Computed values

compound & symmetry & case & functional & result & lab value \\
\hline
NTiW & R3m & - & r2SCAN & basal-plane ρλ 10.35 10⁻¹⁶ Ω m²; product of resistivity and electron mean free path along the c direction 9.269 10⁻¹⁶ Ω m² & - \\
Ni2AgGe & Fm-3m & on the lattice of Ni2AgSn & PBEsol & mean nearest-neighbour distance 2.636 Å; average nearest-neighbor distance at the 8-coordinate Ge site 2.636 Å & - \\
full-Heusler GaRu$_2$Ta & - & - & LDA & ΔH$_f$ -0.56 eV/atom & - \\
rock-salt CNb & - & - & PBE & density of states N(E) averaged over approximately E$_F$ ± 0.4 eV 0.357 states/eV per atom & - \\
W3Re2 & R-3m & - & SevenNet-l3i5 (machine-learned potential) & min. optical phonon freq. at Γ (imag. as negative) 106.4 cm^-1 & - \\
InN$_2$Sc & P-4m2 & - & PBEsol on HSE06 bands with spin–orbit coupling & electron mobility averaged over all directions at 300 K 594.2 cm²/Vs; electron mobility (⊥ c, 300 K) 644.0 cm²/Vs; electron mobility parallel to c at 300 K 494.8 cm²/Vs; average electron mobility in the strained plane at 300 K 644.0 cm²/Vs; μ$_e$,⊥(300 K) along the strain-plane normal 494.8 cm²/Vs; 300 K hole mobility μ$_p$, avg. over crystal directions 43.77 cm²/Vs & - \\
Br$_3$INa$_4$ & Pm-3m & - & LDA & longitudinal wave velocity of the polycrystalline aggregate 3.409 km s⁻¹; transverse sound velocity v$_t$ of the polycrystalline aggregate 1.893 km s⁻¹; Debye temperature derived from elastic moduli 212.0 K & - \\
Mo2CSi & Pmm2 & - & PBEsol & ν$_{VRH}$ 0.331; longitudinal wave velocity of the polycrystalline aggregate 7.043 km s⁻¹; transverse sound velocity v$_t$ of the polycrystalline aggregate 3.537 km s⁻¹; Debye temperature derived from elastic moduli 507.4 K & - \\
Ta3NbC4 & Cmmm & - & PBEsol & compression modulus 339 GPa & - \\
rock-salt BaSe & Fm-3m & (001) plane strained biaxially by -1% & PET-MAD-S 1.6 (machine-learned potential) & strain energy per atom 2.274 meV atom⁻¹; mean in-plane stress (negative in compression) -1.041 GPa & - \\
hexagonal LaCl3 & P63/m & -4.5% biaxial strain in the (0001) plane & WC & calculated band gap 4.03 eV & unstrained LaCl3 (P63/m): optical gap 6.53 eV (10 K, luminescence excitation spectrum) \\
Au$_2$Y & I4/mmm & in the ScAu$_2$ lattice & PBEsol & min. optical phonon freq. at Γ (imag. as negative) 116.2 cm^-1 & - \\
AlB2-type B$_2$Sc & P6/mmm & (10-10) plane strained biaxially by -1.6% & PBE & density of states N(E) averaged over approximately E$_F$ ± 0.2 eV 0.302 states/eV per atom; mean magnitude of the group velocity on the Fermi surface 6.027 10⁵ m/s; strain energy per atom 8.012 meV atom⁻¹; mean in-plane stress (negative in compression) -8.339 GPa & - \\
fluorite-type H$_2$La & - & - & PBEsol & a-axis lattice constant 5.595 Å; density ρ 5.343 g/cc; mean nearest-neighbour distance 2.423 Å; shortest center-to-vertex distance in the La coordination polyhedron 2.423 Å; first-shell La bond distance (max.) 2.423 Å & a = 5.663 Å (cubic, 0 K), density 5.14 g/cm³ (fcc) \\
InN$_3$Sc$_2$ & I4/mmm & ε_[001] = -1.2%, uniaxial & PBEsol & transverse sound velocity v$_t$ of the polycrystalline aggregate 4.768 km s⁻¹; Debye temperature derived from elastic moduli 695.4 K & - \\
rutile GeO$_2$ & - & - & PET-MAD-S 1.6 (machine-learned potential) & atomic volume 9.3 Å³ per atom & volume 9.26 Å³/atom (diffraction) \\